Calculated properties

When Al9Ir3Sc2 (C2/c) is calculated with DFT (r2SCAN), the formation energy is -0.90 eV/atom.
We ran r²SCAN+rVV10 on a NaTaTe2(10-1) slab (P21/m) and found that its surface energy is 0.42 J/m2.
We ran DFT (PBEsol) on a Ba8Ga3(001) slab (P-1) and found that its surface energy is 0.40 J/m2.
We ran DFT (r2SCAN) on Al6O13Pb4 (I-43m) and found that its formation energy is -2.53 eV/atom.
We ran r²SCAN+rVV10 on ordered Hg0.5Cd0.5F2 (P4/mmm) and found that its net magnetic moment is 0.00 μB/atom.
When Cd13Hg16Li4Mn2Se32 (Cmm2) is calculated with r²SCAN+rVV10, the largest atomic moment is 4.26 μB, the magnetisation is 0.00 T, the size of the spin polarisation at Fermi level is 0.00 % and the lead of parallel spins over the best other order is -5 meV per magnetic atom.
We ran DFT (r2SCAN) on SbScSr (I4/mmm) (remark: the magnetic order is undecided) and found that its largest atomic moment is 0.51 μB, its magnetisation is 0.10 T, its size of the spin polarisation at Fermi level is 51 % and its lead of parallel spins over the best other order is 2 meV per magnetic atom.
We ran DFT (r2SCAN) on the (11-20) surface of NiZn2 (P-62m) (no spin) and found that its surface energy is 1.31 J/m2.
We ran DFT (r2SCAN) on pyrite CuS2 and found that its bulk modulus is 87 GPa. In the lab, it shows a bulk modulus of 98.8 GPa (powder, X-ray diffraction to 7 GPa).
We ran DFT (r2SCAN) on Ca4IrO6 (R-3c) and found that its bulk modulus is 121 GPa.
When Ir2S4Zn (Fd-3m) is calculated with DFT (r2SCAN), the volume is 17.8 Å³/atom.
We ran hybrid DFT (HSE06) on AlAs (Pbam) (carriers: holes) and found that its hole mass in HSE06, in the lightest direction is 0.54 mₑ, its hole mass in HSE06, in the heaviest direction is 1.12 mₑ, its assured density-of-states mass of the holes in HSE06 is 0.63 mₑ, its complexity factor of the holes in HSE06 is 0.9, its assured complexity factor of the holes in HSE06 is 0.9 and its least vertical distance from the holes' band to the next, near its edge, in HSE06 is 0.06 eV.
When Ba5HfIn3O18Ta3 (C2/m) is calculated with r²SCANh, the calculated band gap is 3.85 eV.
When AlNbPt (P-62m) is calculated with DFT (r2SCAN), the net magnetic moment is 0.00 μB/atom.
We ran r²SCAN+U on K18Ni10O40Sn11 (P1) (remark: the magnetic order is undecided) and found that its net magnetic moment is 0.00 μB/atom.
We ran DFT (r2SCAN) on N27PtV26 (P-6m2) and found that its formation energy is -1.24 eV/atom.
We ran DFT (r2SCAN) on a C5Si4V(100) slab (I-4) and found that its surface energy is 2.89 J/m2.
When a Na3Nb4O12Sr(10-14) slab (R-3c) is calculated with DFT (r2SCAN), the adsorption energy of whole H2 in r2SCAN is -0.13 eV.
We ran DFT (r2SCAN) on Er3Co2Ge3 (Cmcm) (remark: 4f moments left out) and found that its net magnetic moment is 0.00 μB/atom.
We ran PBEsol, at the ground state's structure on La12OCl34 (Pm) (site: La5) and found that its estimated depth of Ce³⁺'s 5d level below the conduction band is 1.12 eV.
When BiSnTa9W12 (P4mm) is calculated with DFT (r2SCAN), the mean surface energy of the equilibrium shape is 0.67 J/m², the share of the equilibrium shape on its main form of face is 84 %, the flatness of the equilibrium shape is 9.6, the elongation of the equilibrium shape is 1 and the sphericity of the equilibrium shape is 0.45.
We ran DFT (r2SCAN) on CaLaN8Ta4 (Amm2) and found that its net magnetic moment is 0.00 μB/atom.
When Ge4Te3Se4 (P-1) is calculated with r²SCAN+rVV10, the bulk modulus is 21 GPa.
We ran DFT (r2SCAN) on CdO3Pt (R-3) and found that its net magnetic moment is 0.00 μB/atom.